Calculated properties

PBE+D3 gives a (010)-oriented surface of GaInPAs (space group Cm) (10.3 Å film) an ionization potential of 5.16 eV.
DFT-PBE predicts that a (101)-oriented surface of thallium monoselenide (space group I4/mcm) (10.3 Å film) has an ionization potential of 4.93 eV.
RPBE gives a (11-20)-oriented surface of Sn2AsI (space group R-3m) (4.2 Å film) an ionization potential of 4.14 eV.
DFT-PBEsol gives a (11-20)-oriented surface of KO3Cl phase II (space group R3m) (11.4 Å film) an ionization potential of 6.53 eV.
DFT (LDA) predicts that a (110)-oriented surface of rock-salt strontia (5.4 Å film) has an ionization potential of 3.13 eV.
DFT (LDA) predicts that a (11-20) film of InGaN2 (about 8 Å thick (on the ordered crystal's own axes)) has an ionization potential of 5.68 eV.
DFT-PBEsol gives a (11-20)-oriented surface of AlGaNAs (space group P3m1) (5.4 Å film) an ionization potential of 5.10 eV.
WC gives a (100)-oriented surface of titanium orthosilicate (space group Cmmm) (12.6 Å film) an ionization potential of 7.60 eV.
PBE+D3 gives the (001) surface of strontianite (SrCO3) (space group Pnma) (17.0 Å film) an ionization potential of 4.07 eV.
r2SCAN+rVV10 gives a freestanding sheet of PtZrHfS6 an ionization potential of 6.66 eV.
DFT (LDA) gives a freestanding sheet of BiSnSbTe4 (space group R-3m) (2 layers) an ionization potential of 5.06 eV.
DFT-HSE06 gives a (11-20)-oriented surface of HgZnSeTe (space group R3m) (4.3 Å film) an ionization potential of 5.96 eV.
PBEsol+D3 predicts that a (010)-oriented surface of Cd3MgS2Se2 (space group Cm) (6.3 Å film) has an ionization potential of 5.92 eV.
PBE+D3 gives a (010)-oriented surface of chalcostibite copper antimony disulfide (space group Pnma) (5.7 Å film) an ionization potential of 4.98 eV. Measurements on CuSbS2 (Pnma) find an ionisation energy of 4.98 eV (surface cleaned in vacuo, no thermal treatment, Sb- and S-rich surface, XPS).
DFT-PBEsol predicts that a (10-10)-oriented surface of hexagonal cadmium selenide (15.2 Å film) has an ionization potential of 5.73 eV. Experimentally, CdSe (P63mc) has an ionisation energy of 6.62 eV (photoemission).
DFT (LDA) gives a sheet of PbPTe3 (space group R-3) (1 layer) an ionization potential of 5.37 eV.
DFT-r2SCAN gives a freestanding sheet of 3R-molybdenum disulphide (1 layer) an ionization potential of 6.14 eV. Experiment gives MoS2 (2H monolayer, P63/mmc) an ionisation energy of 6.02 eV (monolayer, UPS).
HSE06+D3(BJ) predicts that a (110)-oriented surface of zircon thorium germanate (12.8 Å film) has an ionization potential of 8.12 eV.
PW91 predicts that a (10-10)-oriented surface of hexagonal cadmium telluride (12.1 Å film) has an ionization potential of 5.28 eV. As measured, CdTe (phase not stated) has an ionisation energy of 5.78 eV (photothreshold).
RPBE gives a freestanding sheet of FeOCl-type titanium nitride bromide (2 layers) an ionization potential of 5.98 eV.
rev-vdW-DF2 predicts that a sheet of PbSe (space group Cmcm) (3 layers) has an ionization potential of 4.63 eV.
r2SCAN+D3(BJ) predicts that a sheet of BeCl2 (space group P-3m1) (1 layer) has an ionization potential of 8.00 eV.
DFT-r2SCAN predicts that a (100)-oriented surface of Al2Ga3Sb5 (space group Imm2) (8.7 Å film) has an ionization potential of 4.89 eV.
optB88-vdW gives a (11-20)-oriented surface of zinc silicon nitride (space group P3m1) (4.6 Å film) an ionization potential of 5.80 eV.
DFT-PBEsol predicts that a (0001)-oriented surface of corundum-type gallium(III) oxide (9.0 Å film) has an ionization potential of 6.97 eV.
PBE+D3(BJ) predicts that a sheet of MoSSe (space group P-3m1) (3 layers) (remark: doubtful) has an ionization potential of 4.57 eV.
LAK predicts that a (110)-oriented surface of table salt (15.8 Å film) has an ionization potential of 6.66 eV. Measurements on NaCl (Fm-3m) find an ionisation energy of 8.54 eV (photoelectric threshold).
DFT-r2SCAN gives a freestanding sheet of Al3Se2S an ionization potential of 6.13 eV.
DFT-PBEsol gives a (001)-oriented surface of GeSiO4 (space group P21) (21.1 Å film) an ionization potential of 8.06 eV.
PBE0@PBE predicts that a (010)-oriented surface of sinoite (disilicon dinitride oxide) (11.1 Å film) has an ionization potential of 7.91 eV.
DFT-PBEsol predicts that the (11-20) surface of InAlPBi (space group R3m) (8.6 Å film) has an ionization potential of 4.73 eV.
HSE06@PBE gives a freestanding sheet of α-germanium monoselenide (4 layers) an ionization potential of 4.81 eV. In experiments on GeSe (orthorhombic (GeS-type, Pnma)), the ionisation energy is 5.47 eV (photoemission).